DFT results

RuZrLiSb (space group No. 216) by HSE06 -> atomic volume 16.2 Å^3/atom
BiGa2Cs2AsO (space group No. 8) by r2SCAN -> atomic volume 29.8 Å^3/atom
GaHgAg2F6 (space group No. 12) by PET-MAD-S 1.6 (machine-learned potential) -> atomic volume 13.3 Å^3/atom
Al4NiAg3 (space group No. 123) by TM -> atomic volume 14.9 Å^3/atom
CaLaAu2As2 (space group P-3m1) by r2SCAN -> atomic volume 23.3 Å^3/atom
Fe3Co4Ge2 (space group P-3m1) by HISS (remark: doubtful) -> atomic volume 12.1 Å^3/atom
ordered LiTe0.5S0.5 (space group No. 8) by PET-OMat-S (machine-learned potential) -> atomic volume 23.8 Å^3/atom
SnZrMg6 (space group No. 38) by r2SCAN+rVV10 -> atomic volume 22.0 Å^3/atom
PdWHf2 (space group No. 123) by BEEF-vdW -> atomic volume 18.5 Å^3/atom
Ag2LaSrSb2 (space group No. 164) by r2SCAN+SOC -> atomic volume 27.9 Å^3/atom
ordered Sn0.5Ge0.25Si0.25 (space group No. 187) by LDA -> atomic volume 26.5 Å^3/atom
Ag4TiSc5In2 (space group No. 139) by PBEsol -> atomic volume 19.7 Å^3/atom
SnThK2S4 (space group No. 10) by OFR2 -> atomic volume 27.2 Å^3/atom
ZnBe3Se4 (space group No. 215) by r2SCAN -> atomic volume 18.6 Å^3/atom
Al7P4SbAs2 (space group No. 1) by BEEF-vdW -> atomic volume 22.8 Å^3/atom
Mg3Pt3Ge (space group R-3m) by optB86b-vdW -> atomic volume 17.3 Å^3/atom
Pt2BaB2C (space group No. 139) by r2SCAN+rVV10 -> atomic volume 14.1 Å^3/atom
RbHS (space group No. 107) by HSE06 -> atomic volume 29.9 Å^3/atom
LiNi2P2 (space group I4/mmm), +4.5% biaxial strain in the (001) plane by optB88-vdW -> atomic volume 13.9 Å^3/atom [measured: unstrained LiNi2P2 (I4/mmm): volume 13.04 Å³/atom (diffraction)]
NbNiTe (space group No. 156) by r2SCAN+rVV10 -> atomic volume 18.2 Å^3/atom
CaO (space group No. 194) by r2SCAN -> atomic volume 13.7 Å^3/atom [measured: CaO (Fm-3m): volume 13.94 Å³/atom (298 K, diffraction)]
InPtTiLi (space group No. 216) by MACE-MPA-0 (machine-learned potential) -> atomic volume 16.1 Å^3/atom
LaPdSi (space group P-6m2), -2.4% uniaxial strain along [1-100] by r2SCAN-L -> atomic volume 22.4 Å^3/atom
NbS (space group I41md) by HSE06 -> atomic volume 15.2 Å^3/atom [measured: NbS (P-6m2): volume 15.55 Å³/atom (diffraction)]
InZnPTe (space group No. 160) by vdW-DF2 -> atomic volume 30.3 Å^3/atom
LuCaSeS (space group No. 160) by PBEsol -> atomic volume 21.5 Å^3/atom
Ni3Cd2Si (space group No. 166) by r2SCAN+rVV10 -> atomic volume 13.4 Å^3/atom
MgKRbO2 (space group No. 107) by r2SCAN -> atomic volume 22.4 Å^3/atom
SiO2 (space group No. 72) by PBEsol -> atomic volume 13.4 Å^3/atom [measured: SiO2 (P3221): volume 12.57 Å³/atom (diffraction)]
ZnBeS2 (space group No. 8) by r2SCAN -> atomic volume 16.8 Å^3/atom
PbSnGe7Si (space group No. 8) by AM05 -> atomic volume 25.8 Å^3/atom
Os2YP2 (space group No. 139) by HSE06 -> atomic volume 15.6 Å^3/atom